Calculated properties

PBE+U run on Ca3GdAl8 (R3m) finished: volume = 21 Å³ per atom
EAM (force field) run on CoFe (R-3m) finished: volume = 11 Å³ per atom [experimental value: CoFe (Pm-3m): volume 11.66 Å³/atom (diffraction)]
RPBE run on BaSrZr2O6 (Pmm2) finished: hole mass (harmonic mean over directions) = 1.389 m_e
PBEsol run on MnZn4 (Im-3m), +2% uniaxial strain along [001], other dimensions held (remark: not the ground state; doubtful) finished: density of states within about 0.4 eV of the Fermi level = 0.754 states/eV per atom
r2SCAN run on pre-perovskite lead titanium oxide, (001)-plane biaxial strain: +3.6%, cell clamped out of plane finished: energy relative to the unstrained cell = 11.42 meV/atom, mean in-plane stress, positive in tension = 3.441 GPa
rev-vdW-DF2 run on MgSn2GeO4 (Cm) finished: mean electron mass = 0.45 electron masses
SevenNet-0 (machine-learned potential) run on InAlO3 (Pm-3m) finished: bulk modulus = 188 GPa
PBEsol run on GaAlN2 (P3m1) finished: mean electron mass = 0.24 electron masses
HSE06@PBE run on zirconium oxysulfide (ZrOS) (P-4m2) finished: calculated smallest direct gap = 3.041 eV
LDA run on SnBiSbS4 (R3m) (remark: doubtful: it relaxed to a cell whose proportions differ from the given one's by over 8%) finished: volume = 23 Å³ per atom
PBEsol run on CsCl-type ScRu finished: density of states within about 0.2 eV of the Fermi level = 0.903 states/eV per atom, mean Fermi velocity = 5.296 10⁵ m/s
HSE06@PBE run on strontium chloride (SrCl2) (Pnnm), cell parameters taken from CaCl2 finished: calculated band gap = 7.0 eV [experimental value: unstrained SrCl2 (Fm-3m): band gap 7.5 eV]
PBE run on SiWO5 (I4mm), P = 3 GPa (remark: doubtful) finished: hole mass (harmonic mean over directions) = 1.382 m_e
PBE+D3 run on SrSbP (P4/nmm), +0.8% biaxial strain in the (001) plane finished: calculated band gap = 0.0 eV
LDA run on TaCr5N6 (C2/m) finished: energy of formation = -1.0 eV per atom
PBE run on BST50 (BaSrTi2O6) (Fm-3m) finished: calculated smallest direct gap = 1.837 eV [experimental value: BaSrTi2O6 (alloy, Pm-3m): smallest direct gap 3.96 eV (film, optical transmittance)]
GW (G0W0 from LDA) run on Al2GaP2As (P3m1), +2% uniaxial strain along [11-20] finished: calculated band gap = 1.3 eV
SevenNet-l3i5 (machine-learned potential) run on 8H-zinc(II) sulfide, (0001) in-plane biaxial strain of -2% finished: energy relative to the unstrained cell = 7.231 meV/atom, mean in-plane stress, positive in tension = -2.943 GPa
PBE run on IrNiSi2 (Pmn2_1) finished: energy of formation = -0.6 eV per atom
PBEsol run on CaZn4Cu (Cmmm), (001)-plane biaxial strain: +1.5%, cell clamped out of plane (remark: doubtful) finished: energy relative to the unstrained cell = 3.667 meV/atom
PBEsol run on Al2PAs (R3m), (0001) in-plane biaxial strain of -1.2% finished: energy relative to the unstrained cell = 3.432 meV/atom, mean in-plane stress, positive in tension = -2.143 GPa
PET-OMAD-S (machine-learned potential) run on Na2LiF3 (P-3m1), (0001)-plane biaxial strain: +2%, cell clamped out of plane (remark: without LO-TO splitting) finished: top optical phonon = 469 cm⁻¹
PBEsol run on FeMn3Zn4 (P4/mmm), (001) in-plane biaxial strain of +1% finished: calculated band gap = 0.0 eV
PBE run on CdZnSi (P-6m2) finished: lattice constant a = 4.205 Å, density = 5.864 g/cm³, mean distance to the nearest neighbour = 2.621 Å, shortest distance from Si to its first shell of neighbours = 2.428 Å, longest distance from Si to its first shell of neighbours = 2.483 Å